First-principles data

With HSE, we obtain for siderite (CFeO3) (R-3c) (structure relaxed with r2SCAN+D4) (remark: on the structure from r²SCAN+D4) a clamped-ion dielectric permittivity ε(∞) of 3.24.
With r²SCAN+D4, we obtain for BFeO4Pb (Pnma) an atomic volume of 12 Å³/atom. Experiment gives it a volume of 12.39 Å³/atom (293 K, diffraction).
Calculations on beta-HPd with r²SCAN+D4 yield an elastic stiffness c33 of 240 GPa, an elastic stiffness c44 of 71.3 GPa and an elastic stiffness c66 of 71.3 GPa.
With r²SCAN, we obtain for IrS2 (Pnma) a formation energy from the elements of -0.5 eV per atom. Measurements on IrS2 (Pnma) find a formation enthalpy of -33 kcal/mol, or -0.477 eV/atom (298 K).
Calculations on AsS4Tl3 fangite with GGA-PBE yield a formation energy from the elements of -0.3 eV per atom.
Calculations on hexagonal GaMnPt (P6_3/mmc) with rev-vdW-DF2 yield an atomic volume of 15 Å³/atom. Experimentally, it has a volume of 15.08 Å³/atom (diffraction).
Calculations on LuNiSi3 (Cmmm) with revPBE+D3 yield an atomic volume of 15 Å³/atom.
Calculations on pyrite-type MnTe2 with vdW-DF2 yield an atomic volume of 30 Å³/atom. In experiments on MnTe2 (Pa-3), the volume is 27.89 Å³/atom (diffraction).
With vdW-DF2, we obtain for GdB6 (Pm-3m) (remark: in its own antiferromagnetic order) a net magnetization of 0.0 Bohr magnetons per atom.
Calculations on spinel LiTi2O4 (Fd-3m) with LAK (remark: without LO-TO splitting) yield a maximum zone-center phonon frequency (no LO-TO splitting) of 642 cm^-1. Experimentally, LiTi2O4 (Fd-3m) has a highest zone-centre phonon of 625 cm⁻¹ (at 294 K, by Raman scattering, on a single-crystalline film).
Calculations on tetragonal P2Zn3 with r²SCANh yield a formation energy from the elements of -0.3 eV per atom. As measured, it has a formation enthalpy of -159 kJ/mol (298 K, relative to white phosphorus).
Calculations on zinc-blende AlAs with r²SCANh yield a bulk elastic modulus of 78 GPa. When it is measured, the bulk modulus is 77.9 GPa (zincblende).
Calculations on alpha-ClCs with r²SCAN+D4 yield a static relative permittivity of 7. Measurements on it find a static permittivity of 7.2.
Calculations on RTA (AsO5RbTi) with revPBE yield a formation energy from the elements of -2.0 eV per atom.
With r²SCAN+D4, we obtain for Fe2P-type GePd2 a net magnetization of 0.0 Bohr magnetons per atom.
Calculations on Ag2O2Pd (Immm) with HSE yield a calculated direct band gap of 2.23 eV.